First-principles data

Calculations on tetragonal Fe14Y2B in No. 136 with r2SCANh yield a volume of 13.8 Å^3/atom. As measured, it has a volume of 13.54 Å³/atom (diffraction).

Calculations on orthorhombic NaScSe2O6 in No. 62 with optB86b-vdW yield a volume of 14.3 Å^3/atom. In the lab, NaScSe2O6 (Pnma) shows a volume of 14.24 Å³/atom (298 K, diffraction).

With HSEsol, we obtain for rhombohedral B6O in No. 166 a volume of 7.2 Å^3/atom. Experimentally, B6O (R-3m) has a volume of 7.37 Å³/atom (diffraction).

With DFT (r2SCAN), we obtain for full-Heusler VRu2Ge a volume of 13.4 Å^3/atom.

With MS2, we obtain for cubic Ba in No. 229 a volume of 63.6 Å^3/atom. In experiments on Ba (Im-3m), the volume is 62.50 Å³/atom (5 K, diffraction).

Calculations on monoclinic MoCeO4Cl in No. 7 with DFT-LDA yield a volume of 14.4 Å^3/atom. Experimentally, it has a volume of 15.71 Å³/atom (297 K, diffraction).

Calculations on LaTi2Al20 in Fd-3m with RPBE yield a volume of 17.8 Å^3/atom. Experimentally, it has a volume of 17.52 Å³/atom (298 K, diffraction).

With MS2, we obtain for α-SnS in Pnma a volume of 24.6 Å^3/atom. Experiment gives it a volume of 24.19 Å³/atom (diffraction).

Calculations on stibnite Sb2S3 in No. 62 with rev-vdW-DF2 yield a volume of 24.5 Å^3/atom. When Sb2S3 (Pnma) is measured, the volume is 24.16 Å³/atom (diffraction).

Calculations on phenakite (Be2SiO4) with rVV10 yield a volume of 9.1 Å^3/atom. In experiments on it, the volume is 8.82 Å³/atom (diffraction).

With MACE-MPA-0 (a learned potential that was trained on PBE), at its own relaxed structure and not DFT's, we obtain for monoclinic YCl3 in No. 12 a volume of 36.9 Å^3/atom. As measured, YCl3 (C2/m) has a volume of 31.05 Å³/atom (diffraction).

With rVV10, we obtain for orthorhombic BaNaP3O9 in No. 19 a volume of 14.1 Å^3/atom. Experiment gives it a volume of 14.02 Å³/atom (diffraction).

Calculations on TlSe-type InTlSe2 with MS2 yield a volume of 27.9 Å^3/atom. Experimentally, it has a volume of 27.77 Å³/atom (diffraction).

Calculations on B1 CaSe with rVV10 yield a volume of 26.4 Å^3/atom.

With optB88-vdW, we obtain for spinel Cr2MnS4 in No. 227 a volume of 18.1 Å^3/atom. Experiment gives it a volume of 18.45 Å³/atom (diffraction).

With BEEF-vdW, we obtain for Ba2CuTeO6 in C2/m (remark: it relaxed far from the starting structure) a volume of 15.3 Å^3/atom. When Ba2CuTeO6 (I4/m) is measured, the volume is 13.50 Å³/atom (diffraction).